First-principles data

| Crystal | Space group | Case | experiment | Method | Remark | Result |
|---|---|---|---|---|---|---|
| InGaTe2 | P4/mmm | - | - | MVS | - | density of states within about 0.2 eV of the Fermi energy 0.395 states/eV per atom; mean carrier speed at the Fermi energy 8.238 10⁵ m/s |
| LiAgGa₂Te₄ | I-4 | - | - | DFT (r2SCAN) | - | static k value 10 |
| SnZrCl₆ | R-3 | - | - | hybrid DFT (HSE06) | - | average volume per atom 29 Å^3/atom |
| AsP₃ | R3 | - | - | r2SCAN+D4 | - | average volume per atom 20 Å^3/atom |
| Be₄Se₃O | P-43m | uniaxial [110] strain of -2% | - | N12 | - | calculated electronic band gap 1.5 eV |
| LaAg₂Al | Fm-3m | - | - | hybrid DFT (HSE06) | - | average volume per atom 22 Å^3/atom |
| AgNCO | Cmcm | under biaxial strain of +2% in the (100) plane | AgNCO (Cmcm): a = 3.88, b = 10.752, c = 5.804 Å (crystal structure redetermination, on the paper's own axes); unstrained AgNCO (orthorhombic, Cmcm): density = 4.107 g/cm³ (single crystal, X-ray density, X-ray diffraction) | r2SCAN+D3(BJ) | - | unit cell dimension b 11.14 angstrom; c 5.939 angstrom; volumetric mass density 4.288 g cm⁻³; avg. NN distance r_NN 1.433 angstrom |
| Ba2LaAgF8 | I4/mmm | - | - | DFT-PBEsol | - | calculated minimum direct energy gap 3.476 eV |
| Hf₂BSe | R3m | - | - | TM | - | enthalpy of formation -1.1 eV/atom |
| NaZnP | P6₃/mmc | - | - | hybrid DFT (HSE06) | - | average volume per atom 20 Å^3/atom |
| In₃Ga₃S₃Te₂Se | P31m | - | - | DFT (LDA) | - | enthalpy of formation -0.4 eV/atom |
| ZrRuNiMg | F-43m | - | - | MACE-MPA-0 (machine-learned potential) | - | B_0 133 GPa |
| ordered Ge₀.₂Si₀.₈ | I-4m2 | - | - | hybrid DFT (HSE06) | without LO-TO splitting | highest optical phonon frequency at Γ 511 cm-1 |
| SnGe4Si7 | P3m1 | - | - | DFT (r2SCAN) | - | average volume per atom 22 Å^3/atom |
| Ni₂PdSi₂ | P4/mbm | - | - | DFT-PBEsol | - | enthalpy of formation -0.6 eV/atom |
| In2Al3As5 | I-4m2 | - | - | DD-PBE0+SOC | - | calculated electronic band gap 1.3 eV |
| BaYNO | P4/mmm | - | - | MACE-MPA-0 (machine-learned potential) | - | second-order elastic constant C44 53.96 GPa; Poisson's ratio (Hill) 0.252; polycrystalline longitudinal elastic wave velocity v_l 5.573 km/s; polycrystalline transverse sound velocity 3.211 km/s; elastic Debye temperature θ_D 401.7 K |
| BeGa₂SiN₄ | I-42m | - | - | DFT (r2SCAN) | doubtful: two programs disagree under PBEsol | c-axis κ_lat at 300 K 80.36 W/m-K |
| KNaCu2Se2 | P-3m1 | -3% biaxial strain in the (0001) plane | - | hybrid DFT (HSE06) | - | average volume per atom 21 Å^3/atom |
| CV₂ | P-3m1 | uniaxial [0001] strain of +1% | - | DFT (r2SCAN) | - | mean strain normal to the load axis -0.167 % |
| SrMgZnAl₂ | I-4m2 | fixed SrMgZnGa₂ cell | - | DFT (r2SCAN) | - | avg. NN distance r_NN 2.775 angstrom; mean Al-site bond distance (CN = 5) 2.661 angstrom |
| TiVGe | I4/mmm | - | - | hybrid DFT (HSE06) | - | average volume per atom 15 Å^3/atom |
| SrBi₂O₄ | R-3m | - | - | r2SCAN+rVV10 | - | enthalpy of formation -1.8 eV/atom |
| ZrTa2MoB4 | Pmm2 | - | - | PET-MAD-S 1.6 (machine-learned potential) | - | B_0 224 GPa |
| TiTaCr₄ | F-43m | +2% (110) biaxial strain, out-of-plane dimension fixed | - | DFT (r2SCAN) | - | avg. NN distance r_NN 2.580 angstrom; shortest center-to-vertex distance in the Ti coordination polyhedron 2.856 angstrom; longest Ti–neighbour distance in the first coordination sphere 3.025 angstrom |
| CsRbPb2F6 | Pm | - | - | hybrid DFT (HSE06) | doubtful | m_h* (harmonic average over directions) 3.359 mₑ |
| TiSeTe | P-3m1 | - | - | rVV10 | - | average volume per atom 26 Å^3/atom |
| In4PAs2Sb | P-42m | - | - | GFN1-xTB (tight binding) | - | average volume per atom 29 Å^3/atom |
| Hf₄NbMoC₆ | C2/m | - | - | DFT (r2SCAN) | - | softest optical mode frequency at q = 0 (negative if unstable) 97.49 cm-1 |
| SrNi₂Si₂ | I4/mmm | under biaxial strain of -1.2% in the (001) plane | - | DFT (r2SCAN) | without LO-TO splitting | highest optical phonon frequency at Γ 364 cm-1 |
| Rh3Pt3Au2Zn4 | I4/mmm | -0.8% uniaxial strain along [001] | - | SevenNet-0 (machine-learned potential) | - | elastic strain energy 0.062 meV per atom; uniaxial stress (+ tensile, − compressive) -0.167 GPa |
| RbI | F-43m | - | RbI (rocksalt, Fm-3m): band gap = 6.1 eV | DFT (r2SCAN) | - | calculated electronic band gap 4.4 eV |